Formula  Space group  System  Functional  Calculated electronic band gap [eV]  expt.
Co<sub>3</sub>Al  Pmmn  -  PBEsol  0.00  -
zinc-blende ScN  F-43m  -  PBEsol  2.35  ScN (Fm-3m): band gap = 0.9 eV
wurtzite GaP  P63mc  +3% biaxial strain in the (11-20) plane  vdW-DF2  1.13  GaP (P63mc): band gap = 2.19 eV (nanostructure, film, 10 K, photoluminescence excitation)
Pt<sub>4</sub>Se<sub>3</sub>S<sub>3</sub>Te<sub>2</sub>  -  2D sheet  HSEsol  0.57  -